DFT-r2SCAN run on ScGeBO5 [P212121, No. 19] finished: formation energy from the elements = -2.62 eV atom⁻¹
DFT-r2SCAN run on LaPd2VO6 [P-1, No. 2] finished: V/N = 14.4 A^3/atom
r2SCAN+rVV10 run on Cu2Se [P21/c, No. 14], spin polarization neglected finished: formation energy from the elements = -0.12 eV atom⁻¹; vs lab value: Cu2Se (P21/c): formation enthalpy -59.31 kJ/mol (powder, 298.15 K, calorimetry)
r2SCAN+DMFT at 600 K with a fixed double counting run on ZrNb3Mn8 [P-4m2], double counting: fixed, bands: r2scan, kelvin: 600 finished: relative DMFT spectral weight of the magnetic ions at the poorer gap edge (taken as 0 for no gap or a gap set by a wide band) = 0.00 %
DFT-r2SCAN run on Cr7Ge [Pm-3, No. 200] finished: theoretical density = 6.85 g/cc, formation energy ΔE_cp relative to the most competing phases = 210 meV/atom, energy of cohesion = 3.33 eV atom⁻¹, density of states at the Fermi energy = 0.23 per eV per atom
DFT-r2SCAN run on Zr3TiMnRuO [F-43m, No. 216] finished: formation energy from the elements = -1.11 eV atom⁻¹
DFT-HSE06 run on Fe2GeO5 [P-1] finished: formation energy from the elements = -1.72 eV atom⁻¹
DFT-PBEsol run on CrSi2(103) surface [I4/mmm, No. 139], spin polarization neglected finished: work function φ = 4.64 eV; vs lab value: CrSi2 (P6222): work function 3.78 eV
r2SCAN+rVV10 run on PdGeAs2 [Pbcn, No. 60], spin polarization neglected finished: V/N = 19.1 A^3/atom
r2SCAN+rVV10 run on InHfPSe6 [P21/m, No. 11], spin polarization neglected finished: theoretical density = 5.49 g/cc, energy of cohesion = 3.95 eV atom⁻¹
r2SCAN+rVV10 run on ZrWS5 [P4/n, No. 85] finished: theoretical density = 4.27 g/cc, formation energy ΔE_cp relative to the most competing phases = 381 meV/atom, energy of cohesion = 5.09 eV atom⁻¹
DFT-r2SCAN run on ThCr2Si2-type SrCo2Si2 finished: bulk elastic modulus = 82 GPa
DFT-r2SCAN run on Ti4CuO2 [Cmcm, No. 63] finished: V/N = 12.0 A^3/atom
r2SCAN+rVV10 run on IrP2O5 [P1, No. 1] finished: theoretical density = 5.45 g/cc, formation energy ΔE_cp relative to the most competing phases = 100 meV/atom, energy of cohesion = 5.41 eV atom⁻¹, density of states at the Fermi energy = 0.14 per eV per atom
r2SCAN+rVV10 run on YBiO [P4/nmm] finished: formation energy from the elements = -2.45 eV atom⁻¹
r2SCAN+rVV10 run on AcRhS3 [Pnma, No. 62] finished: calculated VBM–CBM gap = 0.92 eV
DFT-r2SCAN run on SrCaZnGeS5 [Pbca, No. 61] finished: calculated min. direct gap = 2.60 eV
DFT-r2SCAN run on MnCoGe2 [C2/m, No. 12] finished: V/N = 14.2 A^3/atom
DFT-r2SCAN run on LiLa3TiO7(10-2) surface [P21, No. 4] finished: surface energy per unit area = 0.99 J/m²
DFT-r2SCAN run on Mg2SiO4 [Fddd, No. 70] finished: net magnetic moment μ = 0.00 μB per atom
r2SCAN+rVV10 run on Bi3InTe6 [R3m, No. 160] finished: theoretical density = 7.35 g/cc, formation energy ΔE_cp relative to the most competing phases = 11 meV/atom, energy of cohesion = 2.83 eV atom⁻¹
DFT-r2SCAN run on Ti2Co3CuGa2 [Pn-3m] finished: shear modulus = 86 GPa, elastic modulus (E) = 220 GPa
DFT-r2SCAN run on ordered inverse spinel Mg2VO4 [P4122, No. 91] finished: formation energy from the elements = -2.86 eV atom⁻¹
DFT-r2SCAN run on Ir2O3 [P-1, No. 2] finished: theoretical density = 12.95 g/cc, formation energy ΔE_cp relative to the most competing phases = 74 meV/atom, energy of cohesion = 5.33 eV atom⁻¹, density of states at the Fermi energy = 0.52 per eV per atom